compound, symmetry, system, method, result, experiment
rock-salt HfN, Fm-3m, -, PBE, volume 11.8 Å³/atom, volume 11.53 Å³/atom (diffraction)
Rb2KTaSe4, P-1, no spin, r²SCAN, density 3.85 g/cm³; cohesive energy 3.88 eV/atom, -
BIr2K, P4/mmm, -, r²SCAN, formation energy 0.37 eV/atom, -
K2MgH4, I4/mmm, -, HSE06, formation energy -0.29 eV/atom, -
Br2OV, Imm2, -, PBE, magnetic moment 0.00 μB/atom, -
B3Si, Cmmm, -, r²SCAN, volume 10.2 Å³/atom, -
B3BeIrW, Pmc21, -, r²SCAN, volume 9.7 Å³/atom, -
GeAs, P63mc, -, r2SCAN+D4, volume 23.1 Å³/atom, -
CrO4Rh2, I41/amd, -, r2SCAN+U, volume 11.0 Å³/atom, -
Rb2Co2O5, C2/m, -, r2SCAN+U, largest atomic moment 2.20 μB; magnetisation 0.00 T; size of the spin polarisation at Fermi level 0.0 %; lead of parallel spins over the best other order -41 meV per magnetic atom, -
Hg3S2Cl2, Cmcm, -, HSE06, theoretical band gap 3.00 eV, Hg3S2Cl2 (β): band gap 2.56 eV
HfO2, Pmn21, -, HSE06, volume 11.1 Å³/atom, HfO2 (P21/c): volume 11.53 Å³/atom (diffraction)